{"formula": "B3Ba4N6Na", "sg": "No. 229", "xc": "LAK", "volume [Å³ per atom]": 18.2, "expt.": "volume = 17.72 Å³/atom (diffraction)"}
{"formula": "SeSnTe", "sg": "No. 164", "case": "at the lattice parameters of PtSeTe", "xc": "PBEsol", "theoretical energy gap [eV]": 0.00}
{"formula": "scandium zirconium nitride (Sc2ZrN2)", "sg": "No. 71", "xc": "mBEEF", "volume [Å³ per atom]": 14.2}
{"formula": "zinc magnesium platinum antimonide (ZnMgPtSb)", "sg": "No. 216", "xc": "N12", "theoretical energy gap [eV]": 0.00}